DFT results

| formula | space group | case | method | atomic volume [Å³/atom] | experiment |
|---|---|---|---|---|---|
| cubic trivanadium silicide | - | - | PBEsol | 12.6 | volume 13.24 Å³/atom (diffraction) |
| TiVS<sub>3</sub>Se | Pm, no. 6 | - | r²SCAN+rVV10 | 19.2 | - |
| HfTiCu | P4/nmm, no. 129 | (110) biaxial strain, ε = +0.75% | PET-MAD-S 1.6 (machine-learned potential) | 16.9 | - |
| Gd<sub>4</sub>BiSbS<sub>4</sub> | P4/mmm, no. 123 | - | PBEsol | 26.4 | - |